Sr2CuMnO3S (P4/nmm): calculated and measured properties

Volume. Calculations give 14.67 Å³/atom with r²SCAN. Experiment gives 14.63 Å³/atom (diffraction).